DFT results

GaAl3AsSb3 (P3m1), -1.2% uniaxial strain along [0001]
functional: r²SCAN
calculated band gap: 0.0 eV

Al5P2AsBi2 (I-4m2)
functional: r²SCAN
calculated band gap: 0.7 eV

3R-CuAlO2, -0.8% uniaxial deformation along [11-20]
functional: DD-RSH-CAM
calculated band gap: 4.4 eV

GaAl2P3 (P3m1)
functional: DD-r²SCANH
calculated band gap: 2.4 eV

SrTe (P6_3/mmc)
functional: r²SCANh
calculated band gap: 2.8 eV
expt.: SrTe (Fm-3m): smallest direct gap 3.6 eV (optical spectroscopy)

NaCl-type SrO
functional: HSE06
calculated band gap: 4.8 eV
expt.: band gap 5.8 eV

BaV2PdO8 (P-3), biaxially strained by +2% in the (11-20) plane
functional: DD-RSH-CAM
calculated band gap: 4.4 eV

Na6OTe2 (Fm-3m)
functional: DD-r²SCANH
calculated band gap: 2.2 eV

BaTa2As2O11 (R-3m)
functional: evGW@r²SCAN
calculated band gap: 5.7 eV

GaAl5P5Sb (P3m1), at the lattice parameters of GaAl5As5Sb
functional: SCAN
calculated band gap: 0.2 eV

CaLiAuAl (Cmc2_1), at the lattice parameters of CaMgAuAl
functional: rev-vdW-DF2
calculated band gap: 0.0 eV

Hf2Ti4CN5 (P3m1)
functional: PBEsol+DMFT
calculated band gap: 0.0 eV

In2Ga2AlAs5 (Imm2)
functional: HSE06
calculated band gap: 1.1 eV

MgZn2SeTe2 (P3m1), +2.4% uniaxial deformation along [0001]
functional: HSE06
calculated band gap: 1.4 eV

SrSnF6 (R-3), on the lattice of BaSnF6
functional: r²SCAN+SOC
calculated band gap: 5.7 eV

Hf4InGaN2 (P-6m2)
functional: r²SCAN+D3(BJ)
calculated band gap: 0.0 eV

TaRe3 (P2/m)
functional: HSE06
calculated band gap: 0.0 eV

Cs3KAu2P2 (Pm)
functional: PBEsol+D3(BJ)
calculated band gap: 0.6 eV

TaNbWMo (I4/mmm)
functional: HSE12s
calculated band gap: 0.0 eV

wurtzite ZnTe (P6_3mc), biaxially strained by +1.2% in the (10-10) plane
functional: HSE06
calculated band gap: 2.1 eV
expt.: ZnTe (P63mc): band gap 2.3 eV (nanostructure, micro-photoluminescence of single nanowires at room temperature)

ScHfTi2O4 (P2/m), at the lattice parameters of ScHfTi2N4
functional: LDA
calculated band gap: 0.0 eV

1T-PtS2 (P-3m1), strained +3.38% in shear between [1-100] and [0001]
functional: HSE06+D3
calculated band gap: 1.3 eV
expt.: unstrained PtS2 (P-3m1): band gap 0.95 eV

Sb2AsSe (C2/m)
functional: HSE12
calculated band gap: 0.0 eV

Cu2SnSb (P-6m2)
functional: optB86b-vdW
calculated band gap: 0.0 eV

Zr2Ag2AlGa (P-6m2)
functional: HSE06
calculated band gap: 0.0 eV

CuAu-I ordered InGaAs2 (P-4m2)
functional: HSE06
calculated band gap: 0.7 eV
expt.: Ga0.5In0.5As (alloy): band gap 0.8 eV (polycrystal, 100 K, direct, n = 5e16 to 2.5e18 cm-3, photoconductivity)

Ba2LaRuO6 (P-1), under 4 GPa
functional: B3PW91
remark: not the ground state
calculated band gap: 2.3 eV

PdAu2Sn4 (R-3m), +1% uniaxial deformation along [0001]
functional: PBEsol
calculated band gap: 0.0 eV

chalcopyrite MgSiP2 (I-42d), +1% uniaxial deformation along [100]
functional: HSE06
calculated band gap: 2.0 eV
expt.: unstrained MgSiP2 (I-42d): band gap 2.2 eV

CsK2TlF4 (Cm)
functional: rev-vdW-DF2
calculated band gap: 3.8 eV

InGaAl2Sb4 (Amm2)
functional: HSE06
calculated band gap: 0.8 eV

InAl2AsSb2 (P3m1), at the lattice parameters of InGa2AsSb2
functional: HSE06
calculated band gap: 0.4 eV